B3LYP run on TaNbAs2P2 [Cm] (remark: doubtful: the step to a band edge, which was taken from another method's bands, may not hold here) finished: theoretical minimum direct band gap = 0.783 eV
PBEsol run on lanthanum scandium tantalum oxide (LaScTa2O8) [Cm, No. 8], +1.5% (001) biaxial strain, out-of-plane dimension fixed finished: theoretical minimum direct band gap = 3.718 eV
SCAN run on alpha-cristobalite silica [P43212, No. 96], +4.5% shear deformation between [001] and [100] finished: theoretical minimum direct band gap = 6.225 eV; vs experiment: unstrained SiO2 (P42/mnm): optical gap = 8.75 eV (single crystal, 290 K, optical absorption threshold)
PBEsol run on elpasolite cesium silver antimony chloride, biaxial ε_∥ = +1.5%, (001) plane finished: theoretical minimum direct band gap = 2.244 eV
HSE06@PBE run on ordered Sn0.2Si0.8C [P3m1, No. 156], -2% uniaxial strain parallel to [0001] finished: theoretical minimum direct band gap = 3.644 eV
BLYP run on Au2SO4, sheet finished: theoretical minimum direct band gap = 2.013 eV
GW (G0W0@PBE) run on Hf2SnSiO8 [I-4m2, No. 119] finished: theoretical minimum direct band gap = 5.177 eV
PBE run on rocksalt cesium fluoride, biaxial ε_∥ = +1%, (001) plane finished: theoretical minimum direct band gap = 5.443 eV
PBE run on Ba3In2O6 [I4/mmm], -1.2% uniaxial strain along [001] finished: theoretical minimum direct band gap = 1.306 eV
HSE06@PBE run on aluminum arsenate (AlAsO4) [I-4, No. 82], -2% uniaxial strain parallel to [001] finished: theoretical minimum direct band gap = 6.408 eV
PBEsol0 run on Mg2STe [P3m1], +1.2% biaxial strain in the (11-20) plane finished: theoretical minimum direct band gap = 2.769 eV
GW (G0W0@PBE) run on LuCuNBr [P3m1], on the lattice of LuCuNI (remark: doubtful) finished: theoretical minimum direct band gap = 2.416 eV